Computed values

tetragonal ZrTiN2 (space group No. 123) / GGA-PBE / N(E) within ~0.4 eV of E_F 0.429 states/eV per atom
CuPt-ordered GaAlAs2 (space group R3m), (11-20) surface, 8.0 Å film / BLYP / ionization energy 4.87 eV
monoclinic cobalt diarsenide (CoAs2) (space group No. 14), (001) surface, film thickness 10.6 Å / GGA-PBEsol / average distance from each atom to its closest neighbor 2.274 Å / film thickness (nucleus to nucleus) 8.680 Å / shortest interatomic contact 2.233 Å
PtCu, (11-20) film, about 10 Å thick ({110} on the underlying cubic axes), with Co for the outermost Cu / AM05 / work function φ 4.56 eV
trigonal Ca3Hg3As2P (space group No. 143), tellurium atom occupying an arsenic lattice site (next to 6 Ca and 3 Hg), 1-in-6 replacement / GGA-PBE / N(E) within ~0.4 eV of E_F 0.327 states/eV per atom
monoclinic Mo3SSe5 (space group No. 8), atomically thin sheet, 3-layer slab / optB88-vdW (remark: doubtful) / ionization energy 4.83 eV
trigonal Ge7C(11-20) (space group No. 156), film thickness 7.6 Å / GGA-PBEsol / CBM depth below vacuum 4.40 eV
trigonal HfTi2N3(10-10) (space group No. 164), film thickness 10.6 Å / r2SCAN+SOC / work function φ 4.10 eV
orthorhombic Ni2InSb (space group No. 31) / GGA-PBE (remark: doubtful: it includes the strain energy of another functional's geometry) / formation enthalpy -0.06 eV atom⁻¹
beta-mercury sulfide (space group No. 216) / PBE+D3 (remark: doubtful: it includes the strain energy of another functional's geometry) / formation enthalpy -0.23 eV atom⁻¹ [experiment: formation enthalpy -54 kJ/mol (β, cubic)]
orthorhombic Pd2Au(001) (space group No. 63), film thickness 7.9 Å / GGA-PBEsol / N(E) within ~0.2 eV of E_F 1.317 states/eV per atom
tetragonal gallium niobate (GaNbO4) (space group No. 119) / GGA-PBEsol / formation enthalpy -2.33 eV atom⁻¹
Sc3In2GaN6 (space group C2/m) / GGA-PBE / incompressibility 180 GPa
orthorhombic ZrSnHf2Si4O16 (space group No. 71) / GGA-PBE / electron band mass 0.62 m₀
rhombohedral ZnAl(11-20) (space group No. 166), film thickness 8.6 Å / SevenNet-l3i5 (machine-learned potential) / E_surf 0.76 J/m^2
B31 nickel monosilicide / PET-OMat-S (machine-learned potential) (remark: doubtful: it relaxed to a cell whose proportions differ from the given one's by over 8%) / volume 12.1 Å^3/atom [experiment: volume 12.10 Å³/atom (diffraction)]
Y2BNBr2, phosphorus atom occupying a nitrogen lattice site in a sheet, 1-in-4 replacement / PW91 / N(E) within ~0.4 eV of E_F 0.220 states/eV per atom
hexagonal Hf5Ga3 (space group No. 193), germanium atom occupying a gallium lattice site, 16.7% Ge substitution / r2SCAN meta-GGA / N(E) within ~0.4 eV of E_F 0.563 states/eV per atom
rhombohedral MgZn4S5(11-20) (space group No. 160), film thickness 5.8 Å / LDA+U / ionization energy 6.53 eV
cubic Cs2CdHgCl6 (space group No. 225) / GGA-PBE / formation enthalpy -1.34 eV atom⁻¹
InGa3Al2P6 (space group Pmm2), neutral In-on-Ga antisite (site 2 of 2), 24-atom cell / GGA-PBEsol / average outward relaxation of the first-neighbor shell around the defect 0.135 Å / max. displacement of host atoms 0.144 Å
Na2HgO2, slab model of the (110) surface, t ≈ 7 Å, outermost Hg atoms replaced with Cu / PBE+D3(BJ) / total magnetic moment per atom 0.13 μB/atom
tetragonal GeAlAsSe (space group No. 123) / DFT-LDA / N(E) within ~0.4 eV of E_F 0.229 states/eV per atom
rhombohedral nickel subsulfide / GGA-PBEsol / cell parameter a 5.640 Å / c lattice constant 7.008 Å / crystal density 6.198 g/cm³ / average distance from each atom to its closest neighbor 2.217 Å / shortest interatomic contact 2.217 Å [experiment: a = 5.746, c = 7.134 Å (heazelwoodite, rhombohedral), density 5.82 g/cm³ (heazlewoodite)]
orthorhombic PbSn2O3 (space group No. 59) / rev-vdW-DF2 / cell parameter a 3.948 Å / b 11.53 Å / c lattice constant 4.948 Å / crystal density 7.264 g/cm³ / average distance from each atom to its closest neighbor 2.224 Å / average interlayer spacing 4.948 Å
wurtzite ZnS (space group P63mc), neutral F interstitial, 36-atom cell, Zn-rich / GGA-PBE / formation energy E_f -0.60 eV
rhombohedral Si5GeN8 (space group No. 166) / rSCAN (remark: doubtful: it includes the strain energy of another functional's geometry) / E_mix (ref. Ge3N4 and Si3N4, both Fd-3m) 33.20 meV per atom
aluminum arsenide (AlAs), slab model of the (110) surface, slab thickness of about 10 Å / GGA-PBEsol / ionization energy 5.36 eV
orthorhombic Mg3Cu5 (space group No. 21) / EAM (force field) / volume 16.0 Å^3/atom
L11 NiCu(10-10), film thickness 4.3 Å / optB88-vdW (remark: doubtful: it includes the strain energy of another functional's geometry) / E_surf 2.41 J/m^2
AlB3N4, atomically thin sheet / GGA-PBEsol (remark: doubtful: the cell and its end members may not have kept one structure) / mixing enthalpy ΔH_mix with respect to BN and AlN in the same 2D structure 261.6 meV per atom
monoclinic Na6Cl5Br (space group No. 10) / rSCAN / calculated width of the largest electronic gap close to E_F 5.519 eV / calculated ε(lowest unoccupied) − ε(highest occupied) 5.519 eV